Simulation summary

[RS-DDH] rhombohedral Mg₂ZrGeO₆ (R3): calculated smallest valence-to-conduction band gap at the same k-point = 6.783 eV
[r2SCAN meta-GGA] tetragonal AgCd₆Sn (P4/mmm) (remark: doubtful): D(E) averaged from about 0.2 eV below to about 0.2 eV above EF = 0.315 states/eV per atom
[HSE06 hybrid DFT] orthorhombic AuCdGa₂ (Cmcm): D(E) averaged from about 0.2 eV below to about 0.2 eV above EF = 0.285 states/eV per atom
[GGA-PBEsol] Ta4Nb5 (P-3m1) (remark: without LO-TO splitting): highest phonon wavenumber at q = 0 (without LO–TO splitting) = 202 cm^-1
[HISS] hexagonal NaPuCO₅ (P6₃/mmc): largest atomic spin magnetic moment = 2.434 μ_B
[r2SCAN meta-GGA] tetragonal Ti₂CoCu (I4/mmm) (remark: doubtful): bulk modulus K = 136 GPa
[HSE06 hybrid DFT] triclinic Cu₂ZnGeS₃Te (P1), at a pressure of 6 GPa: calculated Eg = 1.21 eV
[WC] tetragonal tantalum phosphide (I4₁md), -2% axial strain in the [001] direction: calculated Eg = 0.00 eV; vs measured: unstrained TaP (I41md): band gap 0 eV (metallic, no gap)